Computed values

Crystal	Symmetry	Case	Method	Calculated band gap [eV]	experiment
Y2NiPdSi	Cm	-	r²SCAN	0.0	-
PbCd3SeS3	Cm	-	HSE06	2.0	-
MgZr2Mo	P4/mmm	(110) surface, 4.8 Å film	HSE12s	0.0	-
(1 0 1) Mg4AlSn surface	P4/mmm	11.6 Å thick layer	HSE06	0.0	-
CaNi2Cu4	I4/mmm	(101) surface, 7.6 Å film	HISS	0.0	-
InSiTe3	P-31m	nanosheet, 2-layer slab	r2SCAN+D3(BJ)	0.9	-
(1 0 0) KHSe3 surface	P-1	6.3 Å thick layer	PBEsol+D3(BJ)	0.9	-
titanium ditelluride	R-3m	-	r²SCAN	0.0	TiTe2 (P-3m1): band gap 0 eV (metallic, no gap)
NiAl2B2	P4/mbm	-	HSE06	0.0	-
arsenic triselenide	P-3m1	nanosheet, layer number N = 1	HSE06+D3	1.2	bulk As2Se3 (amorphous): optical gap 1.76 eV (298 K, Tauc gap)
ZnCu3Sn3SiP8	C2	-	HSE06	0.0	-
ScCu2Si	Cmcm	(001) surface, 9.5 Å film	HSE06	0.0	-
Y3Ag2Ga	C2/m	-	HSE06	0.0	-
(0 0 1) LaPd4Ge2 surface	P4_2/mnm	3.9 Å thick layer	WC	0.0	-
Rb2ScSbTe4	P2/m	-	DD-PBE0	1.6	-
(1 0 0) PrTeCl surface	P4/nmm	4.4 Å thick layer	PBEsol+SOC	0.0	-